First-principles data

r2SCAN meta-GGA gives the (100) surface plane of tetragonal SrCuZnGe2 (space group P4/nmm) (slab thickness = 8.6 Å) an average nearest-neighbour interatomic distance of 2.628 angstrom, a geometric slab thickness excluding atomic radii of 6.786 angstrom and a smallest interatomic separation of 2.383 angstrom.
r2SCAN meta-GGA predicts that Pd replacing Pt (Pd_Pt) in L10 CoPt (1/16 substitution) has a mean density of states in a window of roughly ±0.4 eV centred on E_F of 0.841 states/eV per atom, a spin polarization P close to the Fermi level of -64.32 %, a total spin magnetic moment of the cell of 38.45 Bohr magnetons and a highest spin moment of any atom of 2.122 Bohr magnetons.
TASK predicts that GaN has a calculated widest gap in the density of states around E_F of 2.973 eV and a calculated occupied-unoccupied gap of 2.973 eV. Measurements on it find a band gap of 3.51 eV (wurtzite, 2 K).
r2SCAN+SOC predicts that the (110) surface of CaYPt2 (space group P4/mmm) (12.2 Å film) (remark: doubtful) has a mean density of states in a window of roughly ±0.2 eV centred on E_F of 0.479 states/eV per atom.
MACE-MPA-0+D3(BJ) (machine-learned potential) gives tetragonal InAsO4 (space group I4_1/amd) an elastic stiffness constant C44 of 53.69 GPa, a Poisson's ratio from the Hill-averaged bulk and shear moduli of 0.338, a longitudinal wave velocity of the polycrystalline aggregate of 5.954 km/s, an aggregate shear-wave velocity V_S of 2.949 km/s and a θ_D from the mean sound velocity of 425.1 K.
HSE06 hybrid DFT gives a neutral Cr-on-Al antisite in MnCrAlO4 (space group Imma) (28-atom cell, from the pure elements) (remark: doubtful: it includes the strain energy of another functional's geometry) an energy of formation of 1.89 eV.
HSE06 hybrid DFT predicts that monoclinic Au3GaAl2 (space group P2_1/m) has a mean density of states in a window of roughly ±0.4 eV centred on E_F of 0.231 states/eV per atom.
HISS gives orthorhombic NdCoGe2 (space group Cmcm) a net spin moment of 0.99 μB per atom.
GGA-PBEsol gives a neutral Cu interstitial in CsNbP2O8 (space group C2/m) (36-atom cell) a max. displacement of host atoms of 0.490 angstrom.
HSE06 hybrid DFT gives Lu replacing Sr (Lu_Sr) (8-fold site) in orthorhombic SrHfO3 (space group Cmcm) (1/8 substitution) a calculated widest gap in the density of states around E_F of 5.562 eV and a calculated occupied-unoccupied gap of 0.000 eV. In the lab, undoped SrHfO3 (cubic perovskite, Pm-3m) shows a band gap of 6.1 eV.
HSE06 hybrid DFT predicts that the (100) surface plane of tetragonal LiFeCl4 (space group I-4) (slab thickness = 5.6 Å) has a calculated VBM–CBM gap of 3.78 eV.
GGA-PBEsol gives a (101) film of Y4ZnAl (about 10 Å thick, with Lu for the outermost Y) a workfunction of 3.13 eV.
r2SCAN meta-GGA gives a neutral Sc vacancy (site 1 of 3) in Mg4Sc5Au (space group P4/mmm) (40-atom cell) a mean radial displacement of the defect's first coordination shell (positive outward) of -0.168 angstrom and a max. displacement of host atoms of 0.171 angstrom.
WC predicts that tetragonal SrMg2Rh2 (space group P4/mbm) has a mean density of states in a window of roughly ±0.2 eV centred on E_F of 0.347 states/eV per atom.
HSE06 hybrid DFT gives a neutral Sc monovacancy (V_Sc) (next to 1 Cu, 4 Ir, 3 Mg and 6 Sc) in rhombohedral MgSc4Ir2Cu (space group R-3m) (32-atom supercell) a mean density of states in a window of roughly ±0.4 eV centred on E_F of 0.529 states/eV per atom.
rSCAN gives a neutral Sc monovacancy (V_Sc) in MgSc2Se4 spinel (28-atom supercell) (remark: doubtful: the cell, or its vacuum, may be too small for this result) a calculated widest gap in the density of states around E_F of 1.421 eV. As measured, undoped MgSc2Se4 (Fd-3m) has a band gap of 2.3 eV (powder, optical absorption).
GGA-PBEsol gives In substituting for Si in tetragonal SiS2 (space group I-42d) (1 in 16) (remark: doubtful: the moment doesn't fit the electron count, so bands are partly filled on this k-mesh) a total spin magnetic moment of the cell of 0.730 Bohr magnetons and a highest spin moment of any atom of 0.054 Bohr magnetons.
GGA-PBEsol gives the (001) surface of Nb2Ru (space group I4/mmm) (14.4 Å film) a workfunction of 4.15 eV.
GGA-PBEsol gives the (001) surface plane of tetragonal RhNi4Cu4 (space group I4/mmm) (slab thickness = 3.5 Å) a mean density of states in a window of roughly ±0.2 eV centred on E_F of 1.409 states/eV per atom, a spin polarization P close to the Fermi level of -67.00 % and a highest spin moment of any atom of 0.744 Bohr magnetons.
DFT-LDA predicts that orthorhombic Cu2InSn (space group Pmmn) has a mean density of states in a window of roughly ±0.2 eV centred on E_F of 0.346 states/eV per atom.
HSE06 hybrid DFT predicts that a neutral native S interstitial (S_i) in anhydrite III (CaSO4) (space group P6_422) (54-atom supercell) has a calculated widest gap in the density of states around E_F of 4.581 eV and a calculated occupied-unoccupied gap of 4.581 eV.
r2SCAN meta-GGA gives the (11-20) surface of Ca2BiS (space group R-3m) (8.0 Å film) a surface energy γ of 0.72 J/m².
DFT-LDA gives B substituting for O (4-fold site) in Pb3O4 (space group Pbam) (1 in 16) (remark: doubtful: it relaxed to a cell whose proportions differ from the given one's by over 8%) a substitution energy E_sub of 6.35 eV.
r2SCAN meta-GGA gives a neutral Mo-on-Hf antisite (Mo_Hf) in cubic HfZrMoIr (space group F-43m) (32-atom supercell) a mean density of states in a window of roughly ±0.4 eV centred on E_F of 0.676 states/eV per atom.